First-principles data

Q: What does RPBE give for silver [#225]?
A: The cell parameter a is 4.211 Å.
Experimentally, it has a = 4.086 Å (fcc).

Task: estimate the r2SCAN result for wurtzite AlN co-doped with Zn (8.33% of cation sites) and Si (8.33% of cation sites) ((0001) film at +3% biaxial strain, one quasi-random Al40Zn4Si4N48 cell) (remark: not checked against measurements).
Answer: a-axis lattice constant 3.198 Å and unit-cell parameter c 4.906 Å

Task: estimate the r2SCAN+rVV10 result for Yb-substituted AlN in the layered hexagonal phase, kept flat, with Yb at 16.7% cation-site occupancy (stress-free, one quasi-random Al40Yb8N48 cell) (remark: not checked against measurements).
Answer: a-axis lattice constant 3.387 Å and unit-cell parameter c 4.329 Å

Task: estimate the LDA result for zinc blende Al0.75Sc0.25N with Be on 12.5% of the cation sites and compensating vacancies on 4.17% of the N sites (stress-free, one quasi-random Al30Sc12Be6N46 cell) (remark: not checked against measurements).
Answer: a-axis lattice constant 4.427 Å

Task: estimate the PBEsol result for wurtzite-structure ZnO with 4.17% cation-site occupancy by scandium and 2.08% charge-compensating metal-site vacancies (stress-free, one quasi-random Zn45Sc2O48 cell).
Answer: a-axis lattice constant 3.243 Å and unit-cell parameter c 5.196 Å

Q: What does PBEsol give for wurtzite-type GaN substituted with zinc on 18.8% of the cation sites and compensating nitrogen vacancies on 6.25% of the nitrogen sites (stress-free, one quasi-random Ga39Zn9N45 cell) (remark: not checked against measurements)?
A: The a-axis lattice constant is 3.214 Å and the unit-cell parameter c is 5.227 Å.

Q: What does r2SCAN give for layered hexagonal (held flat) Al0.67Sc0.33N with Be on 4.17% of the cation sites and O on 4.17% of the anion sites (stress-free, one quasi-random Al30Sc16Be2N46O2 cell) (remark: not checked against measurements)?
A: The a-axis lattice constant is 3.427 Å and the unit-cell parameter c is 4.289 Å.

Task: estimate the r2SCAN+rVV10 result for rocksalt-structured ZnO with substitutional Cd at a cation fraction of 25% (stress-free, one quasi-random Zn36Cd12O48 cell) (remark: not checked against measurements).
Answer: a-axis lattice constant 4.376 Å

Task: estimate the LDA result for lutetium-doped zinc blende AlN, 4.17 at.% on the cation sublattice (stress-free, one quasi-random Al46Lu2N48 cell) (remark: not checked against measurements).
Answer: a-axis lattice constant 4.371 Å

Task: estimate the PBEsol result for MgPd5P [#123].
Answer: cell parameter a 3.8842 Å and c-axis length 6.8564 Å

Q: What does r2SCAN give for vacancy-compensated In-doped Pca2₁ HfO2, In on 6.25% of cation sites and vacancies on 1.56% of O sites ((111) film at +2% biaxial strain, one quasi-random Hf30In2O63 cell) (remark: not checked against measurements)?
A: The a-axis lattice constant is 5.304 Å, the b-axis length is 5.081 Å and the unit-cell parameter c is 5.102 Å.

Task: estimate the PBEsol result for wurtzite AlN co-doped with Ga (4.17% of cation sites) and Y (4.17% of cation sites) (stress-free, one quasi-random Al44Ga2Y2N48 cell) (remark: not checked against measurements).
Answer: a-axis lattice constant 3.145 Å and unit-cell parameter c 5.019 Å